formula & functional & computed band gap E_g [eV] & expt. \\
\hline
B20 FeGe & HSE06 & 0.00 & band gap 0 eV (a metal, no gap) \\